Compound; Space group; Case; experimental value; Functional; Remark; net magnetic moment μ [μB/atom]
Ni2BaGe2O7; I4/mmm, no. 139; -; -; PBEsol; not the ground state; 0.3
Mn2FeSn; P4/mmm; -; Mn2FeSn (alloy, P63/mmc): saturation moment per atom 1.045 μB (5 K, neutron powder diffraction); vdW-DF-cx; -; 1.5
Co3ZnGe2; P6/mmm, no. 191; -; -; LDA; -; 0.1
CoTiGe; P-62m, no. 189; -; -; r2SCAN; -; 0.2
AuCuDy2; Fm-3m, no. 225; -; -; PBEsol+U; -; 2.5
Cu3Ti2Hf; P-3m1, no. 164; -; -; AM05; -; 0.4
VCdCu2S2Se2; Fmm2, no. 42; constrained to the Cu2CdSnS2Se2 lattice; -; HSE06; -; 0.1
ilmenite TiFeO3; R-3; -; -; PBEsol; -; 0.8
Mn4NiCo3; Im-3m, no. 229; -; -; LDA; -; 2.0
InGeCrF6; P3, no. 143; uniaxial strain ε = +0.75% along [11-20]; -; TPSSh; -; 0.3
MnNb2; I4/mcm, no. 140; -; -; r2SCAN+SOC; -; 0.5
CrNaCsCl6; P312, no. 149; constrained to the CsNaMoCl6 lattice; -; LDA+U; -; 0.2
Sn4CoFe; I422, no. 97; -; -; LDA; -; 0.1
MoK2Cl4Br2; I4/mmm, no. 139; -; -; HISS; -; 0.2
NiCoFe3; Cmcm, no. 63; -; -; HSE06; doubtful: it relaxed to a cell whose proportions differ from the given one's by over 8%; 2.4
GaPd2Mn; Fm-3m, no. 225; -; -; rSCAN; -; 1.1